First-principles data

compound, symmetry, functional, remark, result, experiment
V3Sb2, "C2/m, monoclinic", r2SCAN, -, ω_max 279 cm-1; arithmetic mean of the phonon frequencies 177 cm-1; ΘD from the first moment of the phonon DOS 340 K; largest gap in the phonon spectrum 0 cm-1; zero-point energy 33.0 meV atom⁻¹; cV(298 K) 0.294 J g⁻¹ K⁻¹, "V3Sb2 (Fe3Sn2-type, rhombohedral, R-3m): Debye temperature = 237 K (powder, calorimetric, specific heat)"
Bi2Se3, "P21/m, monoclinic", r2SCAN+rVV10, -, ω_max 182 cm-1; maximum ωLO(Γ) 181 cm-1; arithmetic mean of the phonon frequencies 102 cm-1; ΘD from the first moment of the phonon DOS 195 K; largest gap in the phonon spectrum 0 cm-1; zero-point energy 18.9 meV atom⁻¹, "Bi2Se3 (R-3m): Debye temperature = 182 K (calorimetric, low-temperature specific heat)"
SnGeSe2, Pmc21, r2SCAN+rVV10, -, ω_max 222 cm-1; arithmetic mean of the phonon frequencies 119 cm-1; ΘD from the first moment of the phonon DOS 229 K; largest gap in the phonon spectrum 19 cm-1; zero-point energy 22.2 meV atom⁻¹; cV(298 K) 0.276 J g⁻¹ K⁻¹, -
W2Te3Se, Pm, r2SCAN+rVV10, "may be too low, without LO-TO splitting", ω_max 281 cm-1, -
BaB4S7, "Pmn21, orthorhombic", r2SCAN, -, ω_max 786 cm-1; arithmetic mean of the phonon frequencies 377 cm-1; ΘD from the first moment of the phonon DOS 724 K; largest gap in the phonon spectrum 58 cm-1; zero-point energy 70.2 meV atom⁻¹; cV(298 K) 0.549 J g⁻¹ K⁻¹, -
ordered Sb2Se0.75S2.25, "P-1, triclinic", r2SCAN+rVV10, -, ω_max 336 cm-1; maximum ωLO(Γ) 336 cm-1; arithmetic mean of the phonon frequencies 155 cm-1; ΘD from the first moment of the phonon DOS 298 K; largest gap in the phonon spectrum 0 cm-1; zero-point energy 28.8 meV atom⁻¹, -
half-Heusler YPdSb, "F-43m, cubic", r2SCAN, "may be too low, without LO-TO splitting", ω_max 187 cm-1, -
GeSi7, P-43m, r2SCAN, -, ω_max 507 cm-1; arithmetic mean of the phonon frequencies 318 cm-1; ΘD from the first moment of the phonon DOS 611 K; largest gap in the phonon spectrum 0 cm-1; zero-point energy 59.2 meV atom⁻¹; cV(298 K) 0.598 J g⁻¹ K⁻¹, -
In3CrF6, R-3, r2SCAN+U, -, ω_max 515 cm-1; maximum ωLO(Γ) 514 cm-1; arithmetic mean of the phonon frequencies 204 cm-1; ΘD from the first moment of the phonon DOS 391 K; largest gap in the phonon spectrum 78 cm-1; zero-point energy 37.9 meV atom⁻¹, -
MgGaAlO4, "P4122, tetragonal", r2SCAN, -, ω_max 834 cm-1; maximum ωLO(Γ) 834 cm-1; arithmetic mean of the phonon frequencies 435 cm-1; ΘD from the first moment of the phonon DOS 835 K; largest gap in the phonon spectrum 9 cm-1; zero-point energy 80.9 meV atom⁻¹, -
BaMn2V2O8, "I41/acd, tetragonal", r2SCAN+U, -, ω_max 893 cm-1; arithmetic mean of the phonon frequencies 356 cm-1; ΘD from the first moment of the phonon DOS 683 K; largest gap in the phonon spectrum 290 cm-1; zero-point energy 66.3 meV atom⁻¹; cV(298 K) 0.521 J g⁻¹ K⁻¹, -
Mn3SnC, "Pm-3m, cubic", r2SCAN, -, ω_max 565 cm-1; arithmetic mean of the phonon frequencies 241 cm-1; ΘD from the first moment of the phonon DOS 461 K; largest gap in the phonon spectrum 83 cm-1; zero-point energy 44.7 meV atom⁻¹; cV(298 K) 0.368 J g⁻¹ K⁻¹, -
Pb2Se5, "P1, triclinic", r2SCAN+rVV10, -, ω_max 262 cm-1; maximum ωLO(Γ) 251 cm-1; arithmetic mean of the phonon frequencies 100 cm-1; ΘD from the first moment of the phonon DOS 192 K; largest gap in the phonon spectrum 47 cm-1; zero-point energy 18.6 meV atom⁻¹, -
PdAsS, "P213, cubic", r2SCAN, -, ω_max 341 cm-1; arithmetic mean of the phonon frequencies 192 cm-1; ΘD from the first moment of the phonon DOS 368 K; largest gap in the phonon spectrum 52 cm-1; zero-point energy 35.7 meV atom⁻¹; cV(298 K) 0.324 J g⁻¹ K⁻¹, -
Mg3Al2N4, "C2/c, monoclinic", r2SCAN, -, ω_max 867 cm-1; maximum ωLO(Γ) 867 cm-1; arithmetic mean of the phonon frequencies 437 cm-1; ΘD from the first moment of the phonon DOS 839 K; largest gap in the phonon spectrum 0 cm-1; zero-point energy 81.3 meV atom⁻¹, -
tetragonal TlInTe2, I4/mcm, r2SCAN+rVV10, -, ω_max 189 cm-1; arithmetic mean of the phonon frequencies 83 cm-1; ΘD from the first moment of the phonon DOS 160 K; largest gap in the phonon spectrum 16 cm-1; zero-point energy 15.5 meV atom⁻¹; cV(298 K) 0.171 J g⁻¹ K⁻¹, Debye temperature = 148 K (TlSe type)